Computed values

Q: What does GW (G0W0 from PBE) give for Sb2O3 (antimony trioxide) (No. 164)?
A: The computed energy gap is 0.51 eV.
When Sb2O3 (Fd-3m) is measured, the optical gap is 4.0 eV (roughly, for indirect transitions, at an unstated temperature, by optical measurements).

Task: estimate the vdW-DF-cx result for CuGeO2 (No. 129) (in the SnGeO2 lattice).
Answer: computed energy gap 0.00 eV

Task: estimate the PBE result for HfSn2SiO8 (No. 35).
Answer: computed energy gap 2.09 eV

Task: estimate the B3LYP result for MgTiO3 (magnesium titanate) (No. 160).
Answer: computed energy gap 4.15 eV
In the lab, MgTiO3 (R-3) shows a band gap of 3.7 eV (298 K).

Task: estimate the PBE result for Mo12Pt2AgAl (No. 10) ((010) in-plane biaxial strain of -2%).
Answer: computed energy gap 0.00 eV

Q: What does HSE06@PBE give for chalcopyrite silver aluminum sulfide (No. 122)?
A: The computed energy gap is 3.04 eV.
Experiment gives AgAlS2 (I-42d) a band gap of 3.13 eV (single crystal, room-temperature gap).

Task: estimate the rev-vdW-DF2 result for MgPb3Cd2O6 (No. 99) (at 3 gigapascals).
Answer: computed energy gap 1.01 eV

Task: estimate the HSE06@PBE result for BaSrZr2O6 (P4/mmm).
Answer: computed energy gap 5.05 eV

Q: What does HSEsol give for Li5NCl2 (No. 166)?
A: The computed energy gap is 3.00 eV.

Task: estimate the WC result for Ti4CoAlN2 (P-6m2).
Answer: computed energy gap 0.00 eV

Q: What does PBE give for MgLa2O4 (No. 139) (+2.4% [110] uniaxial strain)?
A: The computed energy gap is 2.57 eV.

Q: What does HSE06@PBE give for ordered Hf0.5Zr0.5O2 (No. 115) ((001) in-plane biaxial strain of -1.5%)?
A: The computed energy gap is 6.31 eV.

Task: estimate the r2SCAN result for Ni5Cu3Al4 (No. 156) (at 20 gigapascals).
Answer: computed energy gap 0.00 eV

Task: estimate the PBEsol result for ReMoO6 (P4/mmm) (-1% biaxial strain in the (001) plane).
Answer: computed energy gap 0.00 eV

Q: What does PBE+D3(BJ) give for GeSiO4 (Cmmm) (+2.25% shear strain between [001] and [100])?
A: The computed energy gap is 2.60 eV.

Task: estimate the HSE06@PBE result for Sr2HfPbO6 (No. 38).
Answer: computed energy gap 2.46 eV